Computed values

[hybrid DFT (HSE06)] (100)-oriented HfO4Ti surface in Pmn2_1, 5.8 Å thick: ionization potential = 8.73 eV
[DFT (LDA)] Ga2AlAsSb2 in P3m1, (11-20) surface, 8.5 Å film: ionization potential = 5.00 eV
[DFT (LDA)] Mo3S4Se2 in Cm, sheet, 1 layer (remark: doubtful): ionization potential = 6.09 eV
[optB88-vdW] (11-20)-oriented CdSe3Te2Zn4 surface in R3m, 4.2 Å thick: ionization potential = 5.70 eV
[DFT (PBE)] (11-20)-oriented InO4ScZn surface in R3m, 8.5 Å thick: ionization potential = 5.23 eV
[DFT (r2SCAN)] (001)-oriented O3SnZn surface in C2/m, 7.6 Å thick: ionization potential = 8.03 eV
[DFT (PBE)] GeSb2Se2Te2 in R3m, two-dimensional structure, 1L (remark: doubtful): ionization potential = 5.70 eV
[DFT (PBEsol)] InGaAsSb in P3m1, (11-20) surface, 8.7 Å film: ionization potential = 4.91 eV
[DFT (PBEsol)] (11-20)-oriented AlAs3GaIn surface in P3m1, 8.3 Å thick: ionization potential = 5.09 eV
[DFT (r2SCAN)] (11-20)-oriented Cd2Hg2SeTe3 surface in R3m, 11.6 Å thick: ionization potential = 5.36 eV
[WC] (001)-oriented Si-I surface, H-terminated 6.8 Å slab: ionization potential = 5.25 eV
[optB88-vdW] (100)-oriented F4MgZn surface in Cmmm, 9.7 Å thick: ionization potential = 9.19 eV
[PW91] (110)-oriented zinc blende AlP surface, 7.8 Å thick: ionization potential = 5.67 eV
[HSE06@PBE] (110)-oriented zinc blende GaP surface in F-43m, 9.6 Å thick: ionization potential = 5.76 eV [expt.: ionisation energy = 6.01 eV ((110) face)]
[DFT (PBE)] Cs2O in R-3m, (11-20) surface, 6.4 Å film: ionization potential = 2.26 eV
[PBE0@PBE] Ge2STe, two-dimensional structure: ionization potential = 4.86 eV
[PBE+D3] GaInSeTe in R3m, two-dimensional structure, 2-layer-thick film (remark: doubtful): ionization potential = 4.81 eV
[PW91] (10-10)-oriented wurtzite OZn surface in P6_3mc, 8.5 Å thick: ionization potential = 5.96 eV [expt.: ionisation energy = 7.82 eV ((10-10) face)]
[DFT (PBE)] (11-20)-oriented Ge2SiSn surface in R3m, H-terminated 4.1 Å slab: ionization potential = 4.95 eV
[DFT (LDA)] (11-20)-oriented S2ScTl surface in P6_3/mmc, 7.5 Å thick: ionization potential = 5.01 eV
[rSCAN] MoSTe, two-dimensional structure (remark: doubtful): ionization potential = 6.16 eV
[DFT (PBEsol)] (11-20)-oriented AgLaO2 surface in R-3m, 7.6 Å thick: ionization potential = 4.26 eV
[HSE06+D3(BJ)] As2Se3 in R-3m, two-dimensional structure, 1L: ionization potential = 5.65 eV
[DFT (PBE)] AlGaSSe, two-dimensional structure: ionization potential = 6.02 eV